With r2SCAN meta-GGA, we obtain for CdMgO₂ (cadmium magnesium oxide) [P4/mmm] a calculated lowest direct band-gap energy E_dir of 2.816 eV.

Calculations on Ge₂SeTe [R3m] (uniaxially strained by +3% along [11̄00]) with r2SCAN0 yield a calculated lowest direct band-gap energy E_dir of 1.982 eV.

With DFT-LDA, we obtain for CaHfN2 [R-3m] a calculated lowest direct band-gap energy E_dir of 1.190 eV.

With PBEsol+D3(BJ), we obtain for LuCuO₂ (lutetium copper oxide) [P6₃/mmc] a calculated lowest direct band-gap energy E_dir of 2.408 eV.

With B1WC, we obtain for NaLi₂AsBr₆ [R3̄] a calculated lowest direct band-gap energy E_dir of 4.157 eV.

Calculations on InAl2N3 [I-4m2] (at 5 GPa) with DFT-LDA yield a calculated lowest direct band-gap energy E_dir of 1.842 eV.

Calculations on Hf₃S₃SeTe₂ [P31m] (+3.38% shear deformation between [112̄0] and [0001]) with r2SCAN+SOC yield a calculated lowest direct band-gap energy E_dir of 0.985 eV.

With r2SCAN meta-GGA, we obtain for Rb₂BaThS₄ (rubidium barium thorium sulfide) [P2/m] (at the lattice parameters of Rb₂BaThSe₄) a calculated lowest direct band-gap energy E_dir of 2.865 eV.

Experiment gives unstrained BeO (wurtzite, P63mc) a band gap of 10.6 eV. With DFT (PBEsol), we obtain for wurtzite BeO [P63mc] (+1.5% biaxial strain in the (11-20) plane) a calculated lowest direct band-gap energy E_dir of 7.304 eV.

Calculations on Cs₂MgI₂Cl₂ [I4/mmm] (uniaxially strained by -0.75% along [100]) with r2SCAN+D3(BJ)-ATM yield a calculated lowest direct band-gap energy E_dir of 4.110 eV.

Calculations on NaLiCdO₂ (sodium lithium cadmium oxide) [P3m1] with r2SCANh yield a calculated lowest direct band-gap energy E_dir of 2.257 eV.

Calculations on Lu₂S₂Te [Immm] (at the lattice parameters of Sc₂S₂Te) with LMBJ yield a calculated lowest direct band-gap energy E_dir of 2.264 eV.